* CaH2 (110) (Fm-3m), 22.8 Å film: HSE06 calculated band gap 1.3 eV
* YScN2 (110) (P4/mmm), 4.7 Å film: HSE06 calculated band gap 1.5 eV
* CdHgS2, slab cut parallel to the (11-20) plane, about 8 Å thick, with Te for the outermost S: PBE calculated band gap 1.6 eV
* LaAl3, slab cut parallel to the (0001) plane, about 9 Å thick, with In for the outermost Al: LDA calculated band gap 0.0 eV
* GaAlO3 (R3c): PBEsol calculated band gap 3.9 eV; vs expt.: GaAlO3 (alloy, R-3c): band gap 6.45 eV (film, XPS energy-loss onset)
* w-BN (P63mc), (10-10) surface, 8.8 Å film: HSE06 calculated band gap 5.2 eV; vs expt.: bulk BN (hexagonal, P63/mmc): band gap 6.4 eV (approximate)
* SbVC2 (R3m), 2D sheet, 2 layers: PBE calculated band gap 0.3 eV
* anduoite (RuAs2), (100) surface plane, 13.6 Å film: HSE06 (remark: doubtful: the step to a band edge, which was taken from another method's bands, may not hold here) calculated band gap 0.0 eV; vs expt.: bulk RuAs2 (Pnnm): optical gap 0.8 eV (300 K, direct, approximate)
* WMoTe4 (Pmma), sheet, 1 layer: LDA calculated band gap 1.1 eV
* diamond cubic Si (111) (Fd-3m), 18.8 Å film, hydrogen-capped: revPBE calculated band gap 0.9 eV; vs expt.: bulk Si (cubic, Fd-3m): band gap 1.12 eV (298 K)
* ZnSnSb2 (Fdd2): PBEsol calculated band gap 0.0 eV; vs expt.: ZnSnSb2 (phase not stated): band gap 0.4 eV (298 K)
* InSbSeTe2 (R3m), 2D sheet, 1 layer: PBE calculated band gap 0.5 eV
* CdPbSSe (11-20) (R3m), 6.1 Å film: HSE06@PBE calculated band gap 2.7 eV
* Sb2O2BrI (P4mm), 2D sheet, 2 layers: HSE06 calculated band gap 1.8 eV
* AuGa, (001) film, about 13 Å thick, with Al for the outermost Ga: PBE calculated band gap 0.0 eV
* hcp Cd (10-10) (P6_3/mmc), 12.7 Å film: r2SCAN+rVV10 calculated band gap 0.0 eV; vs expt.: bulk Cd (P63/mmc): band gap 0 eV (a metal, no gap)